First-principles data

compound	space group	system	experimental value	functional	remark	result
tetragonal ordered Mg<sub>0.5</sub>Hg<sub>0.5</sub>Te	I-42d	temperature: 300	-	Boltzmann equation in r2SCAN+rVV10	-	Tr(κ<sub>L</sub>)/3 at 300 K from DFT (r2SCAN) and the Boltzmann transport equation 0.71 W m⁻¹ K⁻¹; κ<sub>lat</sub> along the lowest-conductivity axis (T = 300 K, r2SCAN+rVV10) 0.71 W m⁻¹ K⁻¹; r2SCAN Boltzmann-transport lattice thermal conductivity anisotropy (highest/lowest direction) at 300 K 1.03; mean relative spectral width of the phonon modes at 300 K from Boltzmann transport theory at the r²SCAN level 4.95 %; r2SCAN BTE coherent share of κ<sub>lat</sub> at 300 K 12.04 %
chalcopyrite CuGaTe<sub>2</sub>	-	temperature: 300, grain: 2	thermal conductivity 6.7 W/(m K) (300 K, less the electrons' part, lattice part)	Boltzmann equation in r2SCAN+rVV10	-	Tr(κ<sub>L</sub>)/3 at 300 K from DFT (r2SCAN) and the Boltzmann transport equation 13.19 W m⁻¹ K⁻¹; lattice contribution to the thermal conductivity along the least conducting axis at 300 K, calculated by solving the BTE with the r²SCAN functional 13.19 W m⁻¹ K⁻¹; r2SCAN Boltzmann-transport lattice thermal conductivity anisotropy (highest/lowest direction) at 300 K 1.00; mean relative spectral width of the phonon modes at 300 K from Boltzmann transport theory at the r²SCAN level 0.98 %; r2SCAN BTE coherent share of κ<sub>lat</sub> at 300 K 1.20 %; direction-averaged κ<sub>L</sub> (r2SCAN, phonon BTE, 300 K, grain size 2 nm) 0.652 W m⁻¹ K⁻¹
tetragonal Ga<sub>4</sub>SnSb<sub>2</sub>Se	I-4	temperature: 300	-	Boltzmann equation in r2SCAN+rVV10	-	Tr(κ<sub>L</sub>)/3 at 300 K from DFT (r2SCAN) and the Boltzmann transport equation 9.05 W m⁻¹ K⁻¹; lattice contribution to the thermal conductivity along the least conducting axis at 300 K, calculated by solving the BTE with the r²SCAN functional 8.43 W m⁻¹ K⁻¹; r2SCAN Boltzmann-transport lattice thermal conductivity anisotropy (highest/lowest direction) at 300 K 1.11; mean relative spectral width of the phonon modes at 300 K from Boltzmann transport theory at the r²SCAN level 1.00 %; r2SCAN BTE coherent share of κ<sub>lat</sub> at 300 K 0.94 %
orthorhombic AgMg<sub>2</sub>InS<sub>4</sub>	Pmn2<sub>1</sub>	temperature: 300	-	Boltzmann equation in r2SCAN+rVV10	-	Tr(κ<sub>L</sub>)/3 at 300 K from DFT (r2SCAN) and the Boltzmann transport equation 2.26 W m⁻¹ K⁻¹; κ<sub>lat</sub> along the lowest-conductivity axis (T = 300 K, r2SCAN+rVV10) 1.85 W m⁻¹ K⁻¹; κ<sub>lat</sub> anisotropy (most conductive over least conductive direction) at T = 300 K in r2SCAN with a dispersion correction 1.5; mean relative phonon linewidth at 300 K (dispersion-corrected r2SCAN) 2.3 %; r2SCAN BTE coherent share of κ<sub>lat</sub> at 300 K 6.49 %
rhombohedral BiGeTe<sub>3</sub>	R-3	temperature: 300	-	Boltzmann equation in r2SCAN+rVV10	-	Tr(κ<sub>L</sub>)/3 at 300 K from DFT (r2SCAN) and the Boltzmann transport equation 2.06 W m⁻¹ K⁻¹; lattice contribution to the thermal conductivity along the least conducting axis at 300 K, calculated by solving the BTE with the r²SCAN functional 0.84 W m⁻¹ K⁻¹; r2SCAN Boltzmann-transport lattice thermal conductivity anisotropy (highest/lowest direction) at 300 K 3.17; mean relative spectral width of the phonon modes at 300 K from Boltzmann transport theory at the r²SCAN level 1.47 %; r2SCAN BTE coherent share of κ<sub>lat</sub> at 300 K 3.85 %
Mg3HgTe4	I-42m	temperature: 300	-	Boltzmann equation in r2SCAN+rVV10	-	Tr(κ<sub>L</sub>)/3 at 300 K from DFT (r2SCAN) and the Boltzmann transport equation 1.90 W m⁻¹ K⁻¹; κ<sub>lat</sub> along the lowest-conductivity axis (T = 300 K, r2SCAN+rVV10) 1.78 W m⁻¹ K⁻¹; r2SCAN Boltzmann-transport lattice thermal conductivity anisotropy (highest/lowest direction) at 300 K 1.10; mean relative spectral width of the phonon modes at 300 K from Boltzmann transport theory at the r²SCAN level 1.91 %; r2SCAN BTE coherent share of κ<sub>lat</sub> at 300 K 4.12 %
CuMg2GaSe4	I-4	temperature: 300, grain: 20	-	Boltzmann equation in r2SCAN	-	Tr(κ<sub>L</sub>)/3 at 300 K from DFT (r2SCAN) and the Boltzmann transport equation 6.48 W m⁻¹ K⁻¹; lattice contribution to the thermal conductivity along the least conducting axis at 300 K, calculated by solving the BTE with the r²SCAN functional 6.44 W m⁻¹ K⁻¹; r2SCAN Boltzmann-transport lattice thermal conductivity anisotropy (highest/lowest direction) at 300 K 1.01; mean relative spectral width of the phonon modes at 300 K from Boltzmann transport theory at the r²SCAN level 1.40 %; r2SCAN BTE coherent share of κ<sub>lat</sub> at 300 K 2.00 %; r²SCAN κ<sub>l</sub>,avg at T = 300 K and grain size d = 20 nm 1.6 W m⁻¹ K⁻¹
tetragonal AgCdAlTe<sub>3</sub>	I-42d	temperature: 300	-	Boltzmann equation in r2SCAN+rVV10	-	Tr(κ<sub>L</sub>)/3 at 300 K from DFT (r2SCAN) and the Boltzmann transport equation 1.61 W m⁻¹ K⁻¹; κ<sub>lat</sub> along the lowest-conductivity axis (T = 300 K, r2SCAN+rVV10) 1.42 W m⁻¹ K⁻¹; κ<sub>lat</sub> anisotropy (most conductive over least conductive direction) at T = 300 K in r2SCAN with a dispersion correction 1.2; mean relative phonon linewidth at 300 K (dispersion-corrected r2SCAN) 2.8 %; r2SCAN BTE coherent share of κ<sub>lat</sub> at 300 K 8.11 %
orthorhombic Mg<sub>2</sub>ZnS<sub>3</sub>	Cmc2<sub>1</sub>	temperature: 300	-	Boltzmann equation in r2SCAN+rVV10	-	Tr(κ<sub>L</sub>)/3 at 300 K from DFT (r2SCAN) and the Boltzmann transport equation 13.84 W m⁻¹ K⁻¹; κ<sub>lat</sub> along the lowest-conductivity axis (T = 300 K, r2SCAN+rVV10) 12.45 W m⁻¹ K⁻¹; r2SCAN Boltzmann-transport lattice thermal conductivity anisotropy (highest/lowest direction) at 300 K 1.25; mean relative spectral width of the phonon modes at 300 K from Boltzmann transport theory at the r²SCAN level 0.92 %; r2SCAN BTE coherent share of κ<sub>lat</sub> at 300 K 1.25 %
rhombohedral ScAlCO	R-3m	temperature: 300	-	Boltzmann equation in r2SCAN	-	Tr(κ<sub>L</sub>)/3 at 300 K from DFT (r2SCAN) and the Boltzmann transport equation 18.27 W m⁻¹ K⁻¹; lattice contribution to the thermal conductivity along the least conducting axis at 300 K, calculated by solving the BTE with the r²SCAN functional 16.77 W m⁻¹ K⁻¹; r2SCAN Boltzmann-transport lattice thermal conductivity anisotropy (highest/lowest direction) at 300 K 1.13; mean relative spectral width of the phonon modes at 300 K from Boltzmann transport theory at the r²SCAN level 1.71 %; r2SCAN BTE coherent share of κ<sub>lat</sub> at 300 K 1.68 %
rhombohedral Lu6MoO12	R-3	temperature: 300	-	Boltzmann equation in r2SCAN	-	Tr(κ<sub>L</sub>)/3 at 300 K from DFT (r2SCAN) and the Boltzmann transport equation 3.11 W m⁻¹ K⁻¹; lattice contribution to the thermal conductivity along the least conducting axis at 300 K, calculated by solving the BTE with the r²SCAN functional 2.90 W m⁻¹ K⁻¹; r2SCAN Boltzmann-transport lattice thermal conductivity anisotropy (highest/lowest direction) at 300 K 1.22; mean relative spectral width of the phonon modes at 300 K from Boltzmann transport theory at the r²SCAN level 3.04 %; r2SCAN BTE coherent share of κ<sub>lat</sub> at 300 K 15.58 %
Ag2GaTe3	Imm2	temperature: 300	-	Boltzmann equation in r2SCAN+rVV10	without scattering by electrons; metallic, and in good metals electrons carry most of the heat; the lattice part leaves out scattering by electrons, so may be too high	Tr(κ<sub>L</sub>)/3 at 300 K from DFT (r2SCAN) and the Boltzmann transport equation 1.48 W m⁻¹ K⁻¹; κ<sub>lat</sub> along the lowest-conductivity axis (T = 300 K, r2SCAN+rVV10) 1.37 W m⁻¹ K⁻¹; κ<sub>lat</sub> anisotropy (most conductive over least conductive direction) at T = 300 K in r2SCAN with a dispersion correction 1.16